At the HSE level, cesium palladium selenide (Cs$_2$PdSe$_8$) (space group I4$_1$/acd) shows an atomic volume of 35.6 Å³/atom. In experiments on Nb2CAs (P63/mmc), a = 3.322, c = 11.911 Å (293 K, powder XRD). According to MS2, Nb$_2$CAs MAX phase has a lattice parameter a of 3.314 Å and a c of 11.908 Å. Experimentally, BaO (Fm-3m) has a smallest direct gap of 3.98 eV (NaCl type, single crystal, 2 K, direct gap at X point). According to CAM-B3LYP, rock-salt BaO (space group Fm-3m) (on the r2SCAN structure) has a theoretical smallest valence-to-conduction band separation at the same k-point of 6.45 eV. At the DFT-LDA level, potassium lead chloride (space group P2$_1$/c) (remark: the highest of several in any direction) shows an ω$_{LO}$(Γ) of 232 cm-1. At the GGA-PBEsol level, yttrium cobalt boride (YCo$_3$B$_2$) (space group P6/mmm) shows a net spin moment of 0.00 μB per atom. Measurements on Ca5(PO4)3F (P63/m) find a = 9.36, c = 6.88 Å (apatite, X-ray diffraction). According to optB88-vdW, apatite calcium fluoride phosphate has a lattice parameter a of 9.392 Å and a c of 6.871 Å. According to QSGW with the vertex, ZrGeTe4 (space group Cmc21) (on the r2SCAN+rVV10 structure) has a theoretical smallest valence-to-conduction band separation at the same k-point of 0.91 eV. Measurements on Sr2Co2O5 (Ima2) find a volume of 13.36 Å³/atom (diffraction). At the r²SCAN0 level, brownmillerite Sr$_2$Co$_2$O$_5$ (space group Ima2) shows an atomic volume of 13.1 Å³/atom. In the lab, TiC (Fm-3m) shows a volume of 10.13 Å³/atom (diffraction). At the AM05 level, rock-salt titanium monocarbide (space group Fm$\bar{3}$m) shows an atomic volume of 9.9 Å³/atom. When VNi3 (I4/mmm) is measured, a = 3.522, c = 7.184 Å (diffraction). According to r²SCANh, D022 VNi$_3$ (space group I4/mmm) has a lattice parameter a of 3.475 Å and a c of 7.101 Å. At the r²SCAN level, orthorhombic lead hafnate (space group Pbam) shows a formation energy from the elements of -2.76 eV per atom. In experiments on CrN (Fm-3m), the Young's modulus is 400 GPa (B1-NaCl). In experiments on CrN (Fm-3m), the Poisson's ratio is 0.22 (film) and the C11 is 540 GPa (film, X-ray diffraction strain analysis of a polycrystalline coating). At the r²SCAN level, rock-salt chromium mononitride shows an orientation-averaged Young's modulus of 470 GPa, an isotropic Poisson's ratio of 0.208, a C11 of 611 GPa, a C12 of 97.0 GPa, a C13 of 97.0 GPa and a C33 of 611 GPa.